Relaxed structures from a DFT study of Rh on Zr's site in ZrSiO4 (I41/amd)

They can include metastable forms and reference structures, such as a clean host or a free molecule. Learned potentials proposed many of the starting structures, and made any amorphous part.

A periodic cell (O64RhSi16Zr15, charge +3, net moment 2 μB), relaxed in DD-RSH-CAM with forces of up to 0.15 eV/Å left:
96
Lattice="6.6226 -6.6226 5.988 6.6226 6.6226 5.988 -6.6226 -6.6226 5.988" pbc="T T T"
O -1.195 -1.662 2.658
O 1.209 -1.646 2.666
Si -0.001 -1.656 3.74
Zr 3.322 1.634 3.752
O 3.401 -2.854 4.165
O 3.392 -0.45 4.182
O -0.001 -2.842 4.846
O -0.006 -0.465 4.833
Si 3.461 -1.659 5.245
Zr -0.001 -4.951 5.269
O 4.545 -4.937 5.646
O -4.552 -4.906 5.679
O -2.123 -4.925 5.672
O 2.116 -4.913 5.652
O 2.143 1.63 5.661
O 4.583 1.598 5.669
O 2.225 -1.664 6.322
O 4.675 -1.637 6.361
Si 3.334 -4.934 6.72
Zr 0.182 -1.667 6.687
Si 3.357 1.629 6.738
Si -3.332 -4.933 6.753
Zr 6.65 4.996 6.773
O 6.625 -6.023 7.137
O 6.628 2.744 7.133
O 0.033 -6.159 7.151
O -0.004 -3.731 7.159
Rh 6.477 -1.64 7.236
O 6.586 -3.486 7.302
O 6.536 0.236 7.284
O -3.32 -6.161 7.822
O 3.332 -6.145 7.787
O 3.36 -3.72 7.807
O 3.359 0.415 7.815
O 3.36 2.841 7.809
O -3.346 -3.745 7.868
Zr -3.293 -8.271 8.235
Zr 3.323 -8.278 8.171
Si 0.019 -4.957 8.22
Si 6.631 -4.896 8.276
Zr 3.263 -1.642 8.288
Si 6.602 1.607 8.277
O 1.22 -8.403 8.542
O -1.141 -1.66 8.594
O 1.242 -1.664 8.646
O 7.836 -1.638 8.638
O -1.182 -8.193 8.658
O 5.44 -1.65 8.791
O -1.164 -5.005 9.33
O 1.224 -4.901 9.299
O 5.423 -4.901 9.328
O 7.839 -4.923 9.329
O 5.402 1.639 9.342
O 7.819 1.62 9.322
Si 0.046 -8.502 9.628
Zr 3.324 -4.941 9.709
Si 0.031 -1.657 9.717
Zr 3.291 1.666 9.739
Zr 9.94 1.671 9.725
Si 6.72 -1.652 9.856
O 3.215 -7.033 10.04
O 3.11 -9.46 10.102
O 10.002 -2.866 10.191
O 3.317 -2.846 10.164
O 9.972 -0.452 10.183
O 3.315 -0.443 10.168
O -0.08 -9.728 10.574
O 0.454 -7.241 10.721
O 0.015 -2.861 10.798
O 0.018 -0.488 10.816
O 6.696 -2.873 10.854
O 6.683 -0.431 10.85
Zr -0.012 -11.654 11.12
Si 2.971 -8.207 11.076
Zr 0.03 -4.846 11.165
Zr 6.628 -4.985 11.262
Si 9.985 -1.654 11.26
Si 3.319 -1.645 11.254
O 4.501 -5.007 11.648
O 1.289 -7.896 11.664
O 2.074 -5.005 11.663
O 2.1 -1.654 12.32
O 4.535 -1.652 12.318
O 8.763 -1.651 12.299
O 11.199 -1.653 12.32
O 3.856 -8.271 12.365
Si 3.298 -4.99 12.738
Zr 6.639 -1.655 12.747
O 6.649 -6.236 13.098
O 6.592 -3.808 13.149
O 3.242 -6.187 13.836
O 3.317 -3.763 13.804
Si 6.62 -5.042 14.194
Zr 3.455 -8.271 14.366
O 5.398 -5.132 15.242
O 7.842 -5.09 15.25

A periodic cell (O64RhSi16Zr15, charge +1, net moment 2 μB), relaxed in DD-RSH-CAM with forces of up to 0.15 eV/Å left:
96
Lattice="6.6226 -6.6226 5.988 6.6226 6.6226 5.988 -6.6226 -6.6226 5.988" pbc="T T T"
O -1.209 -1.661 2.656
O 1.209 -1.66 2.656
Si 0 -1.661 3.726
Zr 3.323 1.648 3.75
O 3.387 -2.866 4.184
O 3.388 -0.453 4.184
O 0 -2.86 4.816
O 0 -0.461 4.817
Zr 0.001 -4.958 5.26
Si 3.439 -1.659 5.261
O -4.528 -4.965 5.662
O -2.108 -4.963 5.665
O 2.108 -4.963 5.666
O 4.529 -4.965 5.662
O 2.107 1.644 5.666
O 4.526 1.647 5.661
O 2.202 -1.659 6.324
O 4.664 -1.659 6.382
Si -3.321 -4.965 6.741
Si 3.321 -4.965 6.741
Zr 0.001 -1.659 6.698
Si 3.32 1.647 6.741
Zr 6.622 4.962 6.727
O 6.623 -6.073 7.145
O 0 -3.733 7.137
Rh 6.625 -1.669 7.128
O 6.623 2.748 7.146
O 0 -6.153 7.163
O 6.624 -3.614 7.197
O 6.623 0.285 7.192
O -3.317 -6.172 7.825
O 3.317 -6.172 7.825
O -3.333 -3.75 7.812
O 3.333 -3.75 7.812
O 3.33 0.432 7.814
O 3.318 2.853 7.825
Zr -3.293 -8.282 8.24
Zr 3.293 -8.282 8.24
Si 0 -4.936 8.226
Zr 3.24 -1.66 8.242
Si 6.623 -4.914 8.259
Si 6.623 1.583 8.255
O -1.203 -8.286 8.63
O 1.203 -8.286 8.63
O -1.196 -1.659 8.639
O 1.197 -1.659 8.639
O 5.46 -1.661 8.685
O 7.788 -1.661 8.686
O -1.218 -4.901 9.284
O 1.218 -4.901 9.285
O 5.413 -4.926 9.322
O 7.833 -4.926 9.322
O 5.413 1.601 9.321
O 7.832 1.602 9.321
Si 0 -8.277 9.74
Zr 3.301 -4.975 9.737
Si 0.001 -1.658 9.741
Zr 3.301 1.657 9.738
Zr 9.943 1.657 9.74
Si 6.623 -1.661 9.847
O 3.322 -2.858 10.146
O 9.924 -2.858 10.146
O 3.321 -0.46 10.146
O 9.925 -0.46 10.146
O 3.236 -9.488 10.173
O 3.234 -7.076 10.172
O 0 -9.565 10.682
O 0 -6.973 10.651
O 0 -2.859 10.818
O 6.623 -2.879 10.85
O 0 -0.455 10.816
O 6.623 -0.443 10.85
Zr 0 -11.548 11.177
Si 3.183 -8.282 11.249
Zr -0.001 -5.015 11.173
Zr 6.622 -4.986 11.248
Si 3.309 -1.659 11.238
Si 9.937 -1.659 11.238
O 2.096 -4.976 11.648
O 4.515 -4.979 11.654
O 4.419 -8.282 12.313
O 2.098 -1.659 12.306
O 4.519 -1.659 12.309
O 8.727 -1.659 12.309
O 11.148 -1.66 12.306
O 1.956 -8.282 12.37
Si 3.302 -4.976 12.729
Zr 6.623 -1.659 12.796
O 6.623 -6.207 13.129
O 6.623 -3.788 13.149
O 3.292 -6.191 13.801
O 3.304 -3.77 13.814
Zr 3.384 -8.282 14.232
Si 6.623 -5.001 14.214
O 5.407 -5.028 15.277
O 7.838 -5.028 15.278

A periodic cell (O64RhSi16Zr15, net moment 1 μB), relaxed in DD-RSH-CAM with forces of up to 0.17 eV/Å left:
96
Lattice="6.6226 -6.6226 5.988 6.6226 6.6226 5.988 -6.6226 -6.6226 5.988" pbc="T T T"
O -1.205 -1.66 2.648
O 1.205 -1.66 2.648
Si 0 -1.66 3.723
Zr 3.32 1.651 3.747
O 3.343 -2.865 4.167
O 3.344 -0.454 4.167
O 0 -2.864 4.806
O 0 -0.455 4.805
Zr 0.001 -4.954 5.26
Si 3.384 -1.659 5.256
O -4.524 -4.96 5.658
O -2.106 -4.965 5.668
O 2.107 -4.965 5.668
O 4.525 -4.959 5.658
O 2.106 1.646 5.668
O 4.525 1.64 5.658
O 2.131 -1.659 6.308
O 4.561 -1.659 6.365
Si -3.321 -4.967 6.738
Si 3.321 -4.967 6.738
Zr 0 -1.658 6.706
Si 3.32 1.647 6.738
Zr 6.623 4.964 6.721
O 0 -3.741 7.138
O 0 -6.155 7.172
O 6.623 -6.078 7.151
O 6.624 -3.616 7.228
Rh 6.626 -1.661 7.245
O 6.624 0.298 7.228
O 6.623 2.759 7.151
O -3.321 -6.174 7.817
O 3.321 -6.175 7.817
O -3.322 -3.758 7.813
O 3.322 -3.758 7.813
O 3.322 0.439 7.813
O 3.321 2.856 7.817
Zr -3.301 -8.282 8.236
Zr 3.301 -8.282 8.237
Si 0 -4.939 8.232
Zr 3.258 -1.66 8.21
Si 6.623 -4.909 8.257
Si 6.623 1.59 8.257
O -1.207 -8.282 8.629
O 1.207 -8.282 8.629
O -1.199 -1.66 8.642
O 1.2 -1.66 8.642
O 5.422 -1.659 8.737
O 7.825 -1.659 8.739
O -1.221 -4.902 9.285
O 1.222 -4.902 9.286
O 5.415 -4.933 9.329
O 7.832 -4.933 9.329
O 5.414 1.614 9.329
O 7.831 1.614 9.329
Si 0 -8.282 9.741
Zr 3.305 -4.972 9.733
Si 0 -1.659 9.74
Zr 3.302 1.654 9.735
Zr 9.942 1.653 9.735
Si 6.622 -1.66 9.86
O 3.315 -2.863 10.147
O 9.931 -2.864 10.148
O 3.315 -0.455 10.147
O 9.931 -0.455 10.148
O 3.279 -9.487 10.156
O 3.278 -7.076 10.156
O 0 -9.6 10.626
O 0 -6.964 10.626
O 0 -2.862 10.819
O 0 -0.457 10.818
O 6.622 -2.878 10.868
O 6.622 -0.441 10.868
Zr 0 -11.531 11.182
Si 3.237 -8.282 11.244
Zr -0.001 -5.032 11.18
Zr 6.622 -4.989 11.248
Si 3.307 -1.659 11.229
Si 9.939 -1.659 11.229
O 2.098 -4.982 11.646
O 4.516 -4.976 11.656
O 4.49 -8.282 12.297
O 2.098 -1.659 12.302
O 4.517 -1.659 12.304
O 8.729 -1.659 12.304
O 11.147 -1.659 12.302
O 2.06 -8.282 12.354
Si 3.302 -4.975 12.726
Zr 6.623 -1.659 12.796
O 6.623 -6.2 13.126
O 6.623 -3.786 13.16
O 3.3 -6.183 13.801
O 3.301 -3.768 13.806
Zr 3.366 -8.282 14.2
Si 6.623 -5.002 14.22
O 5.402 -5.039 15.274
O 7.843 -5.039 15.274

A periodic cell (O64RhSi16Zr15, charge -1), relaxed in DD-RSH-CAM with forces of up to 0.11 eV/Å left:
96
Lattice="6.6226 -6.6226 5.988 6.6226 6.6226 5.988 -6.6226 -6.6226 5.988" pbc="T T T"
O -1.21 -1.66 2.662
O 1.21 -1.66 2.662
Si 0 -1.659 3.732
Zr 3.318 1.655 3.747
O 3.328 -2.865 4.164
O 3.328 -0.453 4.164
O 0 -2.866 4.81
O 0 -0.453 4.811
Zr 0.001 -4.959 5.253
Si 3.355 -1.659 5.254
O -4.515 -4.969 5.656
O -2.102 -4.967 5.671
O 2.102 -4.967 5.671
O 4.516 -4.969 5.657
O 2.102 1.648 5.671
O 4.515 1.65 5.657
O 2.103 -1.659 6.301
O 4.516 -1.659 6.36
Si -3.317 -4.969 6.739
Si 3.317 -4.969 6.739
Zr 0.001 -1.658 6.726
Si 3.316 1.65 6.74
Zr 6.622 4.964 6.722
O 0 -3.75 7.145
O 0 -6.161 7.176
O 6.623 -6.142 7.171
O 6.625 -3.707 7.189
Rh 6.625 -1.66 7.216
O 6.624 0.389 7.188
O 6.623 2.824 7.171
O -3.318 -6.178 7.814
O 3.318 -6.179 7.814
O -3.314 -3.765 7.815
O 3.314 -3.765 7.815
O 3.314 0.446 7.816
O 3.318 2.86 7.815
Zr -3.304 -8.283 8.237
Zr 3.304 -8.282 8.236
Si 0 -4.947 8.241
Si 6.623 -4.934 8.244
Zr 3.293 -1.66 8.2
Si 6.623 1.615 8.244
O -1.209 -8.282 8.625
O 1.209 -8.282 8.625
O -1.204 -1.66 8.647
O 1.204 -1.66 8.648
O 5.399 -1.659 8.751
O 7.847 -1.66 8.753
O 5.416 -4.953 9.329
O 7.83 -4.954 9.329
O -1.224 -4.912 9.289
O 1.225 -4.912 9.29
O 5.416 1.635 9.329
O 7.83 1.635 9.329
Si 0 -8.283 9.735
Zr 3.307 -4.968 9.733
Si 0 -1.66 9.741
Zr 9.941 1.65 9.736
Zr 3.304 1.65 9.734
Si 6.622 -1.66 9.83
O 3.294 -9.488 10.152
O 3.294 -7.076 10.152
O 3.311 -2.867 10.152
O 9.934 -2.868 10.153
O 3.312 -0.451 10.152
O 9.934 -0.451 10.152
O 0 -9.601 10.616
O 0 -6.963 10.614
O 0 -2.866 10.818
O 0 -0.452 10.817
O 6.622 -2.875 10.863
O 6.622 -0.444 10.863
Zr 0 -11.515 11.222
Si 3.266 -8.282 11.242
Zr -0.001 -5.049 11.22
Zr 6.622 -4.984 11.24
Si 3.308 -1.659 11.226
Si 9.938 -1.659 11.226
O 2.107 -4.973 11.644
O 4.52 -4.975 11.659
O 2.106 -8.282 12.349
O 4.519 -8.282 12.29
O 2.103 -1.659 12.305
O 4.517 -1.659 12.301
O 8.728 -1.659 12.3
O 11.143 -1.659 12.305
Si 3.306 -4.972 12.727
Zr 6.623 -1.66 12.778
O 6.623 -6.191 13.133
O 6.623 -3.781 13.162
O 3.308 -6.177 13.804
O 3.304 -3.764 13.803
Zr 3.331 -8.282 14.19
Si 6.623 -4.994 14.229
O 5.399 -5.029 15.278
O 7.846 -5.029 15.279

A periodic cell (O64RhSi16Zr15, charge -2, net moment 3 μB), relaxed in DD-RSH-CAM with forces of up to 0.19 eV/Å left:
96
Lattice="6.6226 -6.6226 5.988 6.6226 6.6226 5.988 -6.6226 -6.6226 5.988" pbc="T T T"
O -1.221 -1.669 2.696
O 1.221 -1.668 2.696
Si 0 -1.667 3.752
Zr 3.32 1.663 3.752
O 3.311 -2.863 4.171
O 3.306 -0.446 4.163
O 0 -2.882 4.816
O 0 -0.45 4.818
Zr 0.002 -4.971 5.252
Si 3.288 -1.651 5.253
O -4.513 -4.974 5.661
O -2.101 -4.964 5.678
O 2.101 -4.964 5.678
O 4.513 -4.974 5.661
O 2.097 1.651 5.682
O 4.505 1.664 5.66
O 2.041 -1.656 6.284
O 4.425 -1.63 6.37
Si -3.315 -4.966 6.745
Si 3.316 -4.966 6.745
Si 3.312 1.656 6.748
Zr 6.622 4.945 6.733
Zr 0.001 -1.662 6.753
Rh 6.623 -1.768 6.855
O 6.623 -3.915 7.132
O 6.623 0.535 7.113
O 6.624 -6.283 7.22
O 0 -6.169 7.181
O 0 -3.76 7.154
O 6.623 2.923 7.219
O -3.314 -6.179 7.813
O 3.315 -6.179 7.813
O -3.318 -3.765 7.823
O 3.319 -3.764 7.823
O 3.301 0.461 7.834
O 3.316 2.867 7.819
Zr -3.311 -8.279 8.241
Zr 3.311 -8.278 8.241
Si 0.001 -4.954 8.247
Zr 3.347 -1.652 8.224
Si 6.623 1.667 8.235
Si 6.623 -5.047 8.253
O -1.211 -8.297 8.625
O 1.212 -8.296 8.625
O -1.211 -1.657 8.663
O 1.212 -1.657 8.664
O 5.342 -1.665 8.826
O 7.904 -1.667 8.826
O 5.415 -4.995 9.333
O 7.831 -4.996 9.333
O -1.231 -4.914 9.287
O 1.231 -4.914 9.288
O 5.415 1.649 9.327
O 7.83 1.649 9.327
Si 0 -8.268 9.724
Zr 3.305 -4.96 9.738
Si 0 -1.659 9.74
Zr 3.309 1.653 9.741
Zr 9.936 1.652 9.743
Si 6.623 -1.664 9.782
O 3.312 -9.486 10.16
O 3.317 -7.069 10.152
O 3.287 -2.874 10.176
O 9.959 -2.875 10.176
O 3.283 -0.435 10.177
O 9.962 -0.435 10.177
O 0 -6.929 10.57
O 0 -9.535 10.704
O 0 -2.87 10.814
O 0 -0.444 10.809
O 6.622 -2.878 10.863
O 6.623 -0.449 10.863
Zr 0 -11.552 11.248
Si 3.335 -8.273 11.241
Zr -0.001 -5.034 11.248
Zr 6.622 -4.977 11.244
Si 3.305 -1.656 11.233
Si 9.941 -1.656 11.233
O 2.117 -4.958 11.647
O 4.525 -4.971 11.67
O 4.582 -8.279 12.273
O 2.107 -1.66 12.319
O 4.515 -1.656 12.303
O 8.731 -1.657 12.303
O 11.139 -1.66 12.319
O 2.199 -8.252 12.358
Si 3.31 -4.967 12.735
Zr 6.623 -1.66 12.744
O 6.623 -6.176 13.152
O 6.623 -3.769 13.165
O 3.321 -6.161 13.822
O 3.307 -3.756 13.807
Zr 3.276 -8.274 14.214
Si 6.623 -4.975 14.237
O 5.404 -4.988 15.294
O 7.841 -4.988 15.294

A periodic cell (O64RhSi16Zr15, charge -4, net moment 1 μB), relaxed in DD-RSH-CAM with forces of up to 0.13 eV/Å left:
96
Lattice="6.6226 -6.6226 5.988 6.6226 6.6226 5.988 -6.6226 -6.6226 5.988" pbc="T T T"
O -1.23 -1.635 2.716
O 1.23 -1.635 2.715
Si 0 -1.627 3.761
Zr 3.321 1.674 3.751
O 3.306 -2.865 4.147
O 3.304 -0.437 4.168
O 0 -2.844 4.817
O 0 -0.402 4.821
Zr 0.002 -4.928 5.248
Si 3.268 -1.66 5.239
O 4.511 1.686 5.646
O -4.521 -4.942 5.663
O -2.107 -4.948 5.683
O 2.107 -4.948 5.683
O 4.522 -4.942 5.663
O 2.114 1.653 5.678
Rh 6.623 -1.928 6.079
O 4.408 -1.712 6.341
O 2.025 -1.628 6.269
Si -3.321 -4.95 6.743
Si 3.321 -4.95 6.744
Si 3.328 1.653 6.74
Zr 6.622 4.983 6.744
Zr 0.002 -1.547 6.791
O 6.624 -3.898 7.098
O 0 -3.71 7.15
O 6.623 0.609 7.114
O 0 -6.117 7.161
O 6.623 -6.275 7.284
O 6.623 2.997 7.257
O -3.33 -6.166 7.806
O 3.33 -6.167 7.806
O -3.315 -3.759 7.829
O 3.315 -3.758 7.829
O 3.396 0.441 7.795
O 3.3 2.862 7.811
Zr -3.288 -8.269 8.247
Zr 3.288 -8.268 8.243
Si 0 -4.908 8.237
Zr 3.414 -1.65 8.217
Si 6.623 1.718 8.24
Si 6.623 -4.998 8.258
O -1.223 -8.208 8.63
O 1.224 -8.208 8.631
O -1.214 -1.622 8.674
O 1.215 -1.622 8.675
O 5.305 -1.656 8.872
O 7.94 -1.656 8.872
O -1.239 -4.885 9.264
O 1.239 -4.885 9.265
O 5.408 -4.94 9.333
O 7.839 -4.94 9.332
O 5.416 1.688 9.334
O 7.829 1.688 9.333
O 0 -10.087 9.692
Zr 3.303 -4.949 9.735
Zr 3.29 1.625 9.724
Zr 9.955 1.625 9.728
Si 0 -8.41 9.777
Si 0 -1.622 9.753
Si 6.623 -1.636 9.754
O 3.318 -9.486 10.135
O 3.319 -7.061 10.156
O 3.277 -2.878 10.192
O 9.969 -2.879 10.192
O 3.303 -0.429 10.201
O 9.943 -0.429 10.201
O 0 -6.899 10.518
O 0.001 -2.848 10.815
O 6.622 -2.839 10.866
O 0 -0.43 10.863
O 6.622 -0.415 10.852
Zr 0 -11.475 11.24
Si 3.356 -8.283 11.228
Si 3.31 -1.656 11.238
Si 9.936 -1.656 11.238
Zr -0.001 -5.058 11.252
Zr 6.624 -4.931 11.297
O 2.112 -4.937 11.632
O 4.508 -4.97 11.665
O 2.216 -8.334 12.33
O 4.599 -8.25 12.259
O 2.118 -1.654 12.331
O 11.129 -1.654 12.33
O 4.519 -1.649 12.307
O 8.726 -1.649 12.306
Si 3.295 -4.97 12.727
Zr 6.624 -1.611 12.756
O 6.623 -3.718 13.141
O 6.623 -6.065 13.151
O 3.226 -6.181 13.783
O 3.323 -3.762 13.799
Zr 3.209 -8.272 14.208
Si 6.623 -4.819 14.361
O 5.301 -5.277 15.218
O 7.944 -5.277 15.219

A periodic cell (O64RhSi16Zr15, charge -5), relaxed in DD-RSH-CAM:
96
Lattice="6.6226 -6.6226 5.988 6.6226 6.6226 5.988 -6.6226 -6.6226 5.988" pbc="T T T"
O -1.238 -1.608 2.732
O 1.239 -1.608 2.732
Si 0 -1.645 3.761
Zr 3.331 1.666 3.761
O 3.313 -2.871 4.128
O 3.358 -0.448 4.174
O 0 -2.871 4.802
O 0 -0.463 4.878
Zr 0 -4.95 5.24
Si 3.333 -1.681 5.229
O 4.521 1.689 5.619
O -2.113 -4.952 5.691
O 2.114 -4.952 5.691
O -4.535 -4.888 5.678
O 4.535 -4.888 5.678
O 2.131 1.647 5.715
Rh 6.623 -1.999 6.04
O 4.532 -1.779 6.277
O 2.114 -1.646 6.292
Si -3.331 -4.941 6.748
Si 3.331 -4.941 6.747
Si 3.362 1.643 6.742
Zr 6.623 5.011 6.701
Zr 0 -1.563 6.787
O 0 -3.714 7.101
O 6.623 0.626 7.064
O 0 -6.117 7.164
O 6.623 -6.265 7.296
O 6.623 3.03 7.289
O 6.624 -3.856 7.488
O -3.337 -6.165 7.805
O 3.337 -6.165 7.805
O -3.375 -3.755 7.837
O 3.375 -3.755 7.837
O 3.47 0.41 7.765
O 3.363 2.857 7.801
Zr -3.285 -8.275 8.236
Zr 3.285 -8.275 8.236
Si 0 -4.894 8.226
Zr 3.433 -1.66 8.221
Si 6.623 1.716 8.22
Si 6.623 -5.119 8.41
O -1.233 -8.223 8.601
O 1.233 -8.223 8.601
O -1.214 -1.648 8.649
O 1.215 -1.648 8.649
O 5.306 -1.634 8.876
O 7.94 -1.633 8.877
O 1.405 1.381 9.116
O -1.278 -4.756 9.193
O 1.279 -4.756 9.193
O 5.422 1.661 9.327
O 7.824 1.661 9.327
O 5.396 -5.096 9.457
O 7.85 -5.096 9.457
O 0 -10.084 9.667
Zr 3.293 -4.956 9.748
Si 0 -1.643 9.742
Zr 3.276 1.621 9.711
Zr 9.97 1.621 9.711
Si 0 -8.32 9.787
Si 6.623 -1.659 9.759
O 3.31 -9.494 10.116
O 3.265 -7.071 10.162
O 0 -6.667 10.196
O 3.289 -2.874 10.185
O 9.957 -2.875 10.185
O 3.286 -0.434 10.194
O 9.96 -0.433 10.194
O 0 -2.887 10.793
O 6.623 -2.872 10.852
O 0 -0.495 10.856
O 6.623 -0.44 10.863
Si 3.29 -8.303 11.217
Zr 0 -5.029 11.196
Si 3.307 -1.656 11.234
Si 9.939 -1.656 11.233
Zr 6.623 -4.972 11.37
Zr 0 -11.063 11.514
O 2.102 -4.934 11.607
O 4.492 -4.975 11.703
O 2.091 -8.402 12.265
O 4.509 -8.268 12.281
O 2.121 -1.66 12.328
O 4.518 -1.652 12.297
O 8.728 -1.652 12.297
O 11.125 -1.66 12.329
Si 3.261 -4.98 12.73
Zr 6.623 -1.626 12.762
O 6.623 -3.724 13.143
O 6.623 -6.092 13.168
O 3.153 -6.213 13.753
O 3.259 -3.766 13.789
Zr 3.19 -8.283 14.21
Si 6.623 -4.777 14.419
O 5.218 -5.241 15.102

A periodic cell (O64RhSi16Zr15, charge +1, net moment 4 μB), relaxed in DD-RSH-CAM with forces of up to 0.20 eV/Å left:
96
Lattice="6.6226 -6.6226 5.988 6.6226 6.6226 5.988 -6.6226 -6.6226 5.988" pbc="T T T"
O -1.202 -1.659 2.667
O 1.202 -1.659 2.667
Zr 3.312 1.653 3.749
Si 0 -1.66 3.751
O 3.36 -2.865 4.182
O 3.36 -0.454 4.182
O 0 -2.87 4.822
O 0 -0.448 4.822
Zr -0.001 -4.97 5.254
Si 3.381 -1.659 5.266
O -4.529 -4.967 5.672
O -2.107 -4.969 5.661
O 2.107 -4.969 5.66
O 4.529 -4.967 5.672
O 2.107 1.65 5.66
O 4.529 1.648 5.672
O 2.151 -1.66 6.327
O 4.583 -1.659 6.388
Si -3.313 -4.969 6.744
Si 3.313 -4.969 6.743
Zr 0 -1.659 6.733
Si 3.313 1.65 6.743
Zr 6.623 4.963 6.766
Rh 6.624 -1.66 6.979
O 6.622 -3.642 7.101
O 6.622 0.322 7.101
O 0 -6.168 7.164
O 6.622 -6.086 7.154
O 0 -3.751 7.164
O 6.623 2.767 7.155
O -3.317 -6.179 7.822
O 3.317 -6.179 7.822
O -3.304 -3.764 7.823
O 3.304 -3.764 7.823
O 3.304 0.445 7.822
O 3.317 2.86 7.821
Zr -3.318 -8.282 8.236
Zr 3.318 -8.283 8.238
Si 0 -4.961 8.235
Si 6.623 -4.874 8.231
Zr 3.286 -1.659 8.247
Si 6.623 1.555 8.232
O -1.215 -8.282 8.6
O 1.216 -8.282 8.6
O -1.2 -1.66 8.656
O 1.201 -1.66 8.655
O 5.4 -1.66 8.743
O 7.846 -1.66 8.743
O -1.2 -4.967 9.325
O 1.2 -4.967 9.324
O 5.417 -4.902 9.302
O 7.828 -4.902 9.302
O 5.417 1.583 9.301
O 7.829 1.583 9.302
Si 0 -8.284 9.629
Zr 3.31 -4.97 9.739
Si 0 -1.659 9.736
Zr 3.311 1.651 9.737
Zr 9.935 1.651 9.735
Si 6.623 -1.659 9.795
O 3.263 -9.488 10.17
O 3.262 -7.076 10.17
O 3.282 -2.868 10.158
O 9.963 -2.868 10.158
O 3.282 -0.451 10.158
O 9.963 -0.451 10.158
O 0 -9.494 10.683
O 0 -7.069 10.681
O 0 -2.859 10.828
O 0 -0.459 10.828
O 6.623 -2.867 10.853
O 6.623 -0.451 10.854
Zr 0 -11.642 11.22
Zr 6.623 -4.971 11.245
Zr 0.001 -4.92 11.222
Si 3.29 -1.659 11.233
Si 9.956 -1.659 11.233
Si 3.242 -8.282 11.253
O 4.516 -4.973 11.649
O 2.094 -4.975 11.66
O 4.472 -8.282 12.315
O 2.082 -1.659 12.316
O 4.501 -1.659 12.3
O 8.745 -1.659 12.3
O 11.163 -1.659 12.316
O 2.04 -8.282 12.375
Si 3.31 -4.972 12.731
Zr 6.622 -1.66 12.714
O 6.623 -6.191 13.152
O 6.623 -3.773 13.152
O 3.318 -6.178 13.81
O 3.306 -3.762 13.809
Zr 3.337 -8.282 14.234
Si 6.623 -4.98 14.224
O 5.422 -4.974 15.312
O 7.824 -4.974 15.312

A periodic cell (O64RhSi16Zr15, charge -2, net moment 1 μB), relaxed in DD-RSH-CAM with forces of up to 0.14 eV/Å left:
96
Lattice="6.6226 -6.6226 5.988 6.6226 6.6226 5.988 -6.6226 -6.6226 5.988" pbc="T T T"
O -1.207 -1.659 2.67
O 1.214 -1.659 2.672
Si 0.003 -1.659 3.741
Zr 3.32 1.66 3.748
O 3.305 -2.865 4.162
O 3.305 -0.454 4.161
O 0.005 -2.875 4.804
O 0.005 -0.443 4.804
Zr 0 -4.971 5.252
Si 3.297 -1.659 5.255
O -4.512 -4.956 5.664
O -2.101 -4.968 5.673
O 2.1 -4.964 5.672
O 4.509 -4.963 5.659
O 2.1 1.646 5.672
O 4.51 1.644 5.659
O 2.049 -1.659 6.291
O 4.434 -1.659 6.37
Si -3.313 -4.966 6.743
Si 3.313 -4.965 6.743
Si 3.313 1.646 6.742
Zr 6.625 4.963 6.732
Zr 0.003 -1.659 6.75
O 0.002 -3.759 7.149
O 6.608 -3.758 7.137
Rh 6.591 -1.659 7.081
O 6.608 0.439 7.138
O 0 -6.165 7.184
O 6.623 -6.176 7.186
O 6.623 2.858 7.186
O -3.317 -6.179 7.813
O 3.317 -6.177 7.813
O -3.303 -3.769 7.827
O 3.308 -3.768 7.827
O 3.308 0.449 7.826
O 3.317 2.859 7.812
Zr -3.303 -8.282 8.235
Zr 3.308 -8.283 8.238
Si 0 -4.95 8.246
Si 6.62 -4.94 8.229
Zr 3.333 -1.658 8.229
Si 6.62 1.622 8.23
O -1.213 -8.282 8.613
O 1.218 -8.282 8.614
O -1.209 -1.66 8.664
O 1.207 -1.66 8.662
O 5.304 -1.659 8.911
O 7.911 -1.659 8.863
O -1.225 -4.917 9.293
O 1.227 -4.918 9.292
O 5.416 -4.945 9.323
O 7.828 -4.943 9.318
O 5.415 1.627 9.323
O 7.829 1.625 9.318
Si 0.002 -8.282 9.717
Zr 3.301 -4.963 9.741
Si -0.001 -1.659 9.747
Zr 3.301 1.645 9.738
Zr 9.943 1.644 9.733
Si 6.622 -1.659 9.819
O 3.328 -9.488 10.148
O 3.328 -7.075 10.147
O 3.261 -2.883 10.183
O 9.967 -2.881 10.179
O 3.261 -0.435 10.183
O 9.967 -0.437 10.179
O 0.001 -9.607 10.585
O 0.001 -6.956 10.584
O 0.001 -2.869 10.825
O 0.001 -0.45 10.825
O 6.634 -2.875 10.89
O 6.634 -0.443 10.891
Zr 0 -11.51 11.231
Si 3.342 -8.282 11.241
Zr 0 -5.054 11.233
Zr 6.623 -4.97 11.243
Si 3.295 -1.659 11.232
Si 9.949 -1.659 11.231
O 2.11 -4.985 11.652
O 4.523 -4.973 11.661
O 4.593 -8.282 12.273
O 2.102 -1.659 12.327
O 4.513 -1.659 12.296
O 8.739 -1.659 12.304
O 11.146 -1.659 12.321
O 2.211 -8.282 12.357
Si 3.31 -4.975 12.731
Zr 6.625 -1.66 12.761
O 6.624 -6.183 13.137
O 6.623 -3.776 13.172
O 3.32 -6.172 13.814
O 3.306 -3.762 13.8
Zr 3.284 -8.281 14.203
Si 6.623 -4.991 14.234
O 5.397 -5.024 15.281
O 7.849 -5.023 15.28
